DFT results

- NiAuCu3In [P-6m2]: PET-OMat-S (machine-learned potential) minimum optical phonon frequency ω_min at the Γ point (imaginary modes negative) -56.08 cm⁻¹
- Hf5AlRh4 [P4/mmm], at 1.5 GPa: r2SCAN density of states N(E) averaged over approximately E_F ± 0.2 eV 0.747 states/eV per atom
- cyclododecasulfur (elemental sulfur), +2.4% biaxial strain in the (010) plane: r2SCAN+D3(BJ) cell volume per atom 26.6 Å3/atom [experimental value: unstrained S (Pnnm): volume 26.05 Å³/atom (diffraction)]
- NiAuSn4 [No. 123]: LDA density of states N(E) averaged over approximately E_F ± 0.2 eV 0.441 states/eV per atom
- VSnS3Se [Ima2], +2% biaxial strain in the (001) plane, other dimensions held: r2SCAN magnetic moment 0.19 μ_B/atom
- Ta2GaSe2 [R-3m], +0.75% biaxial strain in the (0001) plane: r2SCAN+D3(BJ) cell volume per atom 19.6 Å3/atom
- Sr2ScFe3O9 [No. 164]: TM (remark: doubtful: it includes the strain energy of another functional's geometry) E_form -2.12 eV/atom
- MnNb2O6 [P42/mnm]: GW (G0W0@r2SCAN) calculated band gap 1.87 eV
- C6H18Cr2N12 [No. 148], +1.6% uniaxial strain along [1-100]: r2SCAN0 largest single-site spin moment (m_max) 2.741 μB
- Pb3CdTe4 [No. 38]: rev-vdW-DF2 cell volume per atom 33.1 Å3/atom
- C9F5N [P-1]: r2SCAN+D3(BJ) E_form -0.32 eV/atom
- Ca5Pb4Al [P4/mmm], at 2 GPa: PBEsol density of states N(E) averaged over approximately E_F ± 0.2 eV 0.376 states/eV per atom
- KLaTa2O6 [No. 225]: optB88-vdW density of states N(E) averaged over approximately E_F ± 0.2 eV 0.300 states/eV per atom
- dolomite (CaMgC2O6), -0.8% uniaxial strain along [11-20]: r2SCAN (remark: without LO-TO splitting) highest phonon wavenumber at q = 0 (without LO–TO splitting) 1456 cm⁻¹ [experimental value: unstrained CaMgC2O6 (R-3): highest zone-centre phonon 1441 cm⁻¹ (295 K, Raman)]
- wurtzite boron monophosphide, +2.25% shear strain between [1-100] and [11-20]: PBE0-1/3 calculated lowest direct bandgap 4.630 eV, strain energy E_s 3.496 meV/atom, tangential stress 4.348 GPa [experimental value: BP (F-43m): smallest direct gap 4.25 eV (film, photo- and electroreflectance)]
- BaTi2InO6 [No. 8], on the lattice of BaTi2AlO6: HSE06 magnetic moment 0.10 μ_B/atom
- KU2S6 [No. 71]: MACE-MPA-0 (machine-learned potential) minimum optical phonon frequency ω_min at the Γ point (imaginary modes negative) 54.35 cm⁻¹
- Hf5TaC6 [No. 12]: PET-OMAD-S (machine-learned potential) bulk modulus K 243 GPa
- Sr4CaHg [No. 123]: PBEsol density of states N(E) averaged over approximately E_F ± 0.2 eV 1.155 states/eV per atom, Voigt–Reuss–Hill shear modulus 8.93 GPa, polycrystalline Young's modulus (Hill) 22.81 GPa, elastic stiffness c11 33.30 GPa, elastic stiffness c12 5.88 GPa, elastic stiffness c13 13.73 GPa
- CoPd5 [Cmmm], spins up-up-down: PBEsol calculated band gap 0.00 eV
- BaRhSbO6 [No. 163]: vdW-DF-C09 magnetic moment 0.22 μ_B/atom
- VCr2GaO6 [No. 146]: HSE06 (remark: not the ground state) largest single-site spin moment (m_max) 2.923 μB
- YNiAg [No. 51]: PBEsol minimum optical phonon frequency ω_min at the Γ point (imaginary modes negative) 33.67 cm⁻¹
- LiZrNO [No. 59]: HSE06 calculated band gap 2.93 eV
- chalcopyrite copper aluminium ditelluride, -1.6% uniaxial strain along [100]: r2SCAN strain energy E_s 1.079 meV/atom, uniaxial stress (tension positive) -0.759 GPa
- BeHgGe2P4 [No. 42]: B3LYP (remark: doubtful: it includes the strain energy of another functional's geometry) relative energy vs. I-4 ordering 6.402 meV/atom
- tellurium [No. 152], +1.2% uniaxial strain along [0001]: r2SCAN-L strain energy E_s 0.619 meV/atom, uniaxial stress (tension positive) 0.421 GPa
- Fe5RhPt2 [No. 139]: SCAN+rVV10 (remark: doubtful: it includes the strain energy of another functional's geometry) E_form -0.29 eV/atom
- Ag4TeF2 [No. 139]: LDA cell volume per atom 21.8 Å3/atom
- hcp nickel, +3% uniaxial strain along [0001]: WC density of states N(E) averaged over approximately E_F ± 0.2 eV 1.895 states/eV per atom, Fermi-surface average of v_F 2.285 10⁵ m/s, spin polarization near the Fermi level -81.84 %, largest single-site spin moment (m_max) 0.656 μB [experimental value: unstrained Ni (fcc, Fm-3m): ordered moment 0.6 μB (for Ni, 0 K, neutron diffraction)]
- RuCo2CuAl4 [I4/mmm]: PET-OMat-S (machine-learned potential) Voigt–Reuss–Hill shear modulus 88.26 GPa, polycrystalline Young's modulus (Hill) 224.7 GPa, elastic stiffness c11 283.2 GPa, elastic stiffness c12 82.21 GPa, elastic stiffness c13 136.9 GPa, elastic stiffness c33 207.8 GPa
- TaAl5 [No. 155]: LDA density of states N(E) averaged over approximately E_F ± 0.2 eV 0.213 states/eV per atom